Simulation summary

| Formula | Symmetry | Case | measured | Functional | Calculated VBM–CBM gap [eV] |
|---|---|---|---|---|---|
| rhombohedral Ba2N | No. 166 | ε_biax = +1.2% in the (0001) plane | unstrained Ba2N (R-3m): band gap 0 eV (metallic, no gap) | revPBE | 0.00 |
| rhombohedral GaBP2 | No. 160 | - | - | DFT-PBEsol | 0.30 |